First-principles data

Crystal; Symmetry; experiment; Theory; Remark; Formation energy [eV/atom]
ordered Zn0.25Hg0.75Te; R3m; -; LDA; -; -0.20
HfTiMoAg; P4mm; -; PET-OMat-S (machine-learned potential); -; -0.10
In5N4Sb; R3m; -; HSE; -; 0.16
LiRh2NiC; P4/mmm; -; LDA; -; -0.04
Pb4Hg2S3Se3; C2/m; -; r²SCAN-L; doubtful: it includes the strain energy of another functional's geometry; -0.46
SrCaNI; P-3m1; -; LDA; -; -1.72
V2Ir3Al; P4/mmm; -; SevenNet-l3i5 (machine-learned potential); -; -0.62
GaSe; Fm-3m; GaSe (phase not stated): formation enthalpy = -145 kJ/mol, or -0.7514 eV/atom (single crystal, 298.15 K, combustion and synthesis calorimetry); rev-vdW-DF2; -; -0.40
InB4NAs4; R3m; -; PET-MAD-S 1.6 (machine-learned potential); -; -0.13
ScIrNiIn; F-43m; -; MACE-MPA-0 (machine-learned potential); -; -0.53
Rh3Sn; P6_3/mmc; -; HSE; doubtful: it includes the strain energy of another functional's geometry; -0.42
InGa3NAs3; Cm; -; HSE; -; -0.19
Sb3GaSe4Te2; Cm; -; rVV10; -; -0.23
CoNi3Mn2; P3m1; -; HSE; doubtful; 0.08
CdPb3S4; Pm-3m; -; BLYP; -; -0.52
TiMoCu; P4/nmm; -; PET-OMat-S (machine-learned potential); -; -0.17
Cs2MgC2O6; R-3m; -; TPSS; doubtful: it includes the strain energy of another functional's geometry; -1.85
Lu4Pt4AlGa; C2/m; -; HSE; -; -1.28
Li2PdGa; F-43m; -; PET-OMAD-S (machine-learned potential); -; -0.54
Cs2GeF2Cl4; I4/mmm; -; LDA; doubtful: it includes the strain energy of another functional's geometry; -2.05
Mo8Al3B; P422; -; MACE-MPA-0 (machine-learned potential); -; -0.06
In2Ga2Sb3As; P4mm; -; PET-OMAD-S (machine-learned potential); -; 0.03
B2PSb; P-4m2; -; GGA-PBEsol; -; 0.09
K4Ba4AsP3; P-43m; -; MACE-MPA-0 (machine-learned potential); -; -0.70
LaAuO3; P2_1/m; -; SevenNet-l3i5+D3(BJ) (machine-learned potential); -; -1.90
Na4PdPtSe4; Cm; -; GGA-PBEsol; -; -0.80
ZrZnIn2; P4/mmm; -; optB88-vdW; -; -0.25
RbLiS; F-43m; -; GGA-PBEsol; -; -0.88
Ir2CuAl; P4mm; -; r²SCAN+rVV10; -; -0.24
Ta2W3Nb2; R-3m; -; PET-MAD-S 1.6 (machine-learned potential); -; -0.05
Ti2Ag; I4/mmm; formation enthalpy = -6.901 kJ/mol, or -0.02384 eV/atom (powder, direct synthesis calorimetry); SCAN; -; -0.09
ordered Sc0.8Ga0.2N; Immm; -; rev-vdW-DF2; doubtful: it includes the strain energy of another functional's geometry; -1.70